With r2SCAN meta-GGA, we obtain for Cs2KP7 in P1 a volume of 33.7 Å³ per atom. Calculations on Sr₂YTaO₆ in I4/m with DFT (PBE) yield a volume of 14.4 Å³ per atom. When Sr2YTaO6 (P21/c) is measured, the volume is 14.04 Å³/atom (293 K, diffraction). Calculations on Ta₃B₇ in C2/m with DFT (PBE) yield a volume of 9.4 Å³ per atom. Calculations on Ca2PaSi6 in P-3m1 with r2SCAN meta-GGA yield a volume of 21.7 Å³ per atom. Calculations on K₂Cd₂InP₃ in Amm2 with HSEsol yield a volume of 31.0 Å³ per atom. Calculations on Cs₃KO in P6₃/mmc with r2SCAN meta-GGA yield a volume of 68.0 Å³ per atom. Calculations on Li2ZrAs2 in P-3m1 with r2SCAN meta-GGA yield a volume of 18.6 Å³ per atom. Calculations on Hf₂N₂S in P6₃/mmc with r2SCAN meta-GGA yield a volume of 14.2 Å³ per atom. Calculations on Nb5Fe9Be2Ga2 in P-6m2 with r2SCAN meta-GGA yield a volume of 13.1 Å³ per atom. Calculations on Rb3NaCr2O8 in P-3m1 (no spin) with r2SCAN meta-GGA yield a volume of 17.0 Å³ per atom. With DFT (PBEsol), we obtain for BaCu₂O₂ in I4₁/amd a volume of 16.0 Å³ per atom. Experiment gives it a volume of 16.48 Å³/atom (diffraction). Calculations on Cs4Fe2O5 in P321 with r2SCAN+rVV10 yield a volume of 21.7 Å³ per atom. Calculations on cubic CaZrF6 in Fm-3m with HSE06 hybrid DFT yield a volume of 19.5 Å³ per atom. With r2SCAN meta-GGA, we obtain for K₂Pb(SO₄)₂ in R-3m a volume of 14.0 Å³ per atom. Experimentally, it has a volume of 14.00 Å³/atom (diffraction). Calculations on BiIrSe in Pca2₁ with r2SCAN meta-GGA yield a volume of 21.3 Å³ per atom. Calculations on perovskite-type RbNbO₃ in Amm2 with DFT (PBE) yield a volume of 14.5 Å³ per atom. As measured, RbNbO3 (Amm2) has a volume of 13.63 Å³/atom (300 K, diffraction).